Computed values

We ran hybrid DFT (HSE06) on Na3AcBi2S6 in C2/m and found that its computed band gap is 3.05 eV.
We ran r2SCAN+rVV10 on BaAsN in P-6m2 and found that its bulk elastic modulus is 41 GPa.
We ran DFT (r2SCAN) on PdNb4S8 in P63/mmc and found that its shear modulus of elasticity is 39.1 GPa, its Young's modulus (Y) is 101 GPa, its lateral contraction ratio ν is 0.29, its density is 5.08 g/cc, its bulk modulus −V(∂P/∂V) is 76.0 GPa and its universal elastic anisotropy index is 1.7.
When La3RuAg2 in P2/m is calculated with DFT (r2SCAN), the ρλ product along the least favorable axis is 16.9 ×10⁻¹⁶ Ω m².
When Li2ZrF6 in C2/c is calculated with DFT (r2SCAN), the shear modulus of elasticity is 38.4 GPa, the Young's modulus (Y) is 98.6 GPa, the lateral contraction ratio ν is 0.28, the density is 3.98 g/cc, the bulk modulus −V(∂P/∂V) is 73.9 GPa and the universal elastic anisotropy index is 1.2.
When Gd3ReO8 in P21/c is calculated with DFT (r2SCAN), the mean Gd Bader volume is 14.0 Å³, the mean Re Bader volume is 8.5 Å³ and the mean O Bader volume is 12.5 Å³.
When C11H14N2O4 in P21 is calculated with r2SCAN+rVV10, the number of electrons in occupied 2p states per C atom is 2.7, the occupied C 2p band center relative to the valence band maximum is -4.41 eV, the number of electrons in occupied 1s states per H atom is 0.6, the occupied H 1s band center relative to the valence band maximum is -5.30 eV, the number of electrons in occupied 2p states per O atom is 4.8 and the occupied O 2p band center relative to the valence band maximum is -3.54 eV.
When Ca2Mg5Au3 in Cmc21 is calculated with DFT (r2SCAN), the minimum magnesium–gold bond distance d_min is 2.72 Å and the minimum calcium–gold bond distance d_min is 2.98 Å.
When In in I41/acd is calculated with DFT (r2SCAN), the number of electrons in occupied 5s states per In atom is 1.2, the E_F-referenced center of mass of the occupied In 5s partial DOS is -4.91 eV, the number of electrons in occupied 5p states per In atom is 1.8 and the E_F-referenced center of mass of the occupied In 5p partial DOS is -3.27 eV.
We ran DFT (r2SCAN) on Ca2Cu7Ga3 in P2/m and found that its heat of formation is -0.26 eV atom⁻¹.
We ran DFT (r2SCAN) on CaYCuZn in P4mm and found that its Ca 3d partial density of states at the Fermi level per eV per Ca atom is 0.58, its Y 4d partial density of states at the Fermi level per eV per Y atom is 0.81, its Cu 3d partial density of states at the Fermi level per eV per Cu atom is 0.070 and its Zn 3d partial density of states at the Fermi level per eV per Zn atom is 0.008.
Experiment gives C16H10N4 (C2) a volume of 9.84 Å³/atom (163 K, diffraction). We ran r2SCAN+rVV10 on C16H10N4 in C2 and found that its atomic volume is 9.2 Å³/atom.
We ran r2SCAN+U shifted to the HSE06 gap on Mn2FeWO6 in P1 and found that its n (λ = 589 nm, E at 27° to c) is 2.44, its real part of the refractive index at 589 nm with the electric field 25° off the a axis is 2.57 and its refractive index n for 589 nm light polarised nearly perpendicular to (010) is 2.65.
We ran hybrid DFT (HSE06) on Na2CeVCl8 in P2/m and found that its computed smallest valence-to-conduction band separation at the same k-point is 2.50 eV.
We ran DFT (r2SCAN) on LaCr2Al20 in Fd-3m and found that its number of electrons in occupied 5d states per La atom is 2.8, its E_F-referenced center of mass of the occupied La 5d partial DOS is -3.08 eV, its number of electrons in occupied 4f states per La atom is 0.3, its E_F-referenced center of mass of the occupied La 4f partial DOS is -1.02 eV, its number of electrons in occupied 3d states per Cr atom is 5.6 and its E_F-referenced center of mass of the occupied Cr 3d partial DOS is -2.24 eV.
We ran DFT (r2SCAN) on BaYMg4 in F-43m and found that its reflectivity for light of wavelength 450 nm is 55 %, its reflectivity for light of wavelength 550 nm is 40 %, its reflectivity for light of wavelength 633 nm is 55 % and its reflectivity for light of wavelength 650 nm is 59 %.
When La2Y3 in R-3m is calculated with DFT (r2SCAN), the computed band gap is 0.00 eV.
When La2Cu4AgGa3 in P-4m2 is calculated with DFT (r2SCAN), the number of electrons in occupied 4d states per Ag atom is 9.8, the E_F-referenced center of mass of the occupied Ag 4d partial DOS is -5.30 eV, the number of electrons in occupied 4s states per Ga atom is 1.3, the E_F-referenced center of mass of the occupied Ga 4s partial DOS is -6.33 eV, the number of electrons in occupied 4p states per Ga atom is 2.5 and the E_F-referenced center of mass of the occupied Ga 4p partial DOS is -2.25 eV.
We ran r2SCAN+rVV10 on EuGdAgTe3 in P21/m and found that its N(E_F) is 0.15 per eV per atom.
When BaLaMg10 in Pmmm is calculated with DFT (r2SCAN), the EFG V_zz (Ba) is -1.73 ×10²¹ V/m², the asymmetry parameter of the electric field gradient at Ba is 0.87, the size of the Ba NMR quadrupolar coupling C_Q is 9.87 MHz, the max. NQR freq. (Ba) is 5.52 MHz, the EFG V_zz (La) is 1.15 ×10²¹ V/m² and the asymmetry parameter of the electric field gradient at La is 0.69.
We ran DFT (r2SCAN) on Dy5Si3C in P63/mcm and found that its L* is 73, its CIELAB a* is -6, its colour coordinate b* is 3 and its colour coordinate C* (CIELAB) is 7.
We ran r2SCAN+rVV10 on C10H22 in P-1 and found that its number of electrons in occupied 2p states per C atom is 3.3, its occupied C 2p band center relative to the valence band maximum is -2.83 eV, its number of electrons in occupied 1s states per H atom is 0.8 and its occupied H 1s band center relative to the valence band maximum is -3.26 eV.
When Rb2KNbOF5 in I4mm is calculated with DFT (r2SCAN), the EFG V_zz (Rb) is 1.31 ×10²¹ V/m², the asymmetry parameter of the electric field gradient at Rb is 0.47, the size of the Rb NMR quadrupolar coupling C_Q is 4.24 MHz, the max. NQR freq. (Rb) is 2.20 MHz, the EFG V_zz (K) is -0.46 ×10²¹ V/m² and the asymmetry parameter of the electric field gradient at K is 0.00.
We ran DFT (r2SCAN) on Li2IrSi3 in P63/mmc and found that its real part of the dielectric constant at a wavelength of 633 nm is 16 and its imaginary part of the dielectric function at 633 nm is 11.